DFT results

DFT-LDA gives the tetragonal Al2Ti(001) surface in No. 141 (18.1 Å thick layer) an E_vac − EF of 4.5 eV.

vdW-DF2 predicts that the tetragonal Ge2Si(100) surface in No. 119 (H-capped slab of thickness 6.0 Å) has an ionization energy of 5.0 eV.

r2SCAN meta-GGA predicts that the hexagonal Cu2IN2Sc(11-20) surface in No. 187 (6.5 Å thick layer) has a mean nearest-neighbour distance of 2.074 Å, a slab thickness d between the centres of the outermost atoms of 6.640 Å and a minimum distance between any two atoms of 1.908 Å.

DFT-LDA predicts that CsCl-type CoFe has a density of electronic states g(E) within roughly 0.2 eV on either side of the Fermi level of 0.767 states/eV per atom, a spin polarization near the Fermi level of -64.63 % and a highest spin magnetic moment among all atomic sites of 2.684 Bohr magnetons. Experimentally, it has an ordered moment of 2.9 μB (for Fe, ordered alloy, neutron diffraction and magnetometer).

GGA-PBEsol gives the tetragonal MnRbTe2(100) surface in No. 119 (4.3 Å thick layer) a density of electronic states g(E) within roughly 0.2 eV on either side of the Fermi level of 0.316 states/eV per atom, a spin polarization near the Fermi level of 93.76 % and a highest spin magnetic moment among all atomic sites of 3.652 Bohr magnetons.

MACE-MPA-0 (machine-learned potential) predicts that a neutral Si antisite on the Ge site (Si_Ge) (next to 3 Si and 1 Sn) in monoclinic ordered Sn0.2Ge0.4Si0.4 in No. 8 (relative to the pure elements, supercell of 30 atoms) has an E_form of 0.0 eV.

PET-OMAD-S (machine-learned potential) gives the monoclinic GeSnW(100) surface in No. 12 (13.0 Å thick layer) an E_surf of 1.1 J/m2.

PW91 predicts that the neutral Ga vacancy (V_Ga) in trigonal ordered CuGa0.5In0.5O2 in No. 164 (relative to the pure elements, supercell of 32 atoms) (remark: doubtful: it includes the strain energy of another functional's geometry) has an E_form of 6.3 eV.

GGA-PBEsol predicts that a sheet of Sc3Sb3Se2STe6 (remark: doubtful) has an ionization energy of 4.3 eV.

GGA-PBE predicts that the tetragonal CoRuTaTi(110) surface in No. 99 (8.7 Å thick layer) has a mean nearest-neighbour distance of 2.562 Å, a slab thickness d between the centres of the outermost atoms of 6.646 Å and a minimum distance between any two atoms of 2.413 Å.

r2SCAN meta-GGA predicts that the cubic AlSb(110) surface in No. 216 (10.9 Å thick layer) has an E_surf of 0.7 J/m2.

PBE+D3(BJ) predicts that beta-BiI has a unit-cell edge length a of 14.63 Å, a length of lattice vector b of 4.357 Å and a length of lattice vector c of 10.55 Å. Experiment gives it a = 14.386, b = 4.43, c = 10.493 Å (on the paper's own axes).